Calculated properties

At the r2SCAN+D4 level, M'-type YTaO₄ shows a V/N of 12.2 Å3/atom. Measurements on it find a volume of 12.22 Å³/atom (diffraction).

According to vdW-DF3-opt2, rhodochrosite (MnCO₃) in R-3c has a lattice parameter a of 4.770 Å and a c lattice constant of 15.417 Å. Measurements on it find a = 4.78, c = 15.67 Å (rhodochrosite).

At the HSE06+D3 level, rock salt CaSe shows a B_0 of 57 GPa. As measured, it has a bulk modulus of 51 GPa (equation of state).

According to B3LYP, β-Ag₂MoO₄ (remark: without LO-TO splitting) has a highest optical phonon frequency at Γ of 889 cm-1. Measurements on it find a highest zone-centre phonon of 872 cm⁻¹ (powder, 295 K, micro-Raman).

According to PBE0, HfPtSn in F-43m has a V/N of 21.2 Å3/atom. When it is measured, the volume is 20.94 Å³/atom (diffraction).

At the rVV10 level, Cs₂HfF₆ in P-3m1 shows a lattice parameter a of 6.370 Å and a c lattice constant of 4.934 Å. Measurements on it find a = 6.39, c = 5 Å (diffraction).

According to DFT-PBE, rock salt PbTe in Fm-3m has a highest phonon frequency as q → 0 including the nonanalytic term of 107 cm-1 and a long-wavelength LO phonon frequency ω_LO of 107 cm-1. Measurements on it find a zone-centre LO phonon of 114 cm⁻¹ (temperature-independent, neutron scattering and tunneling).

At the r2SCAN0 level, lillianite Pb₃Bi₂S₆ (remark: it relaxed far from the starting structure) shows a calculated band gap of 2.00 eV.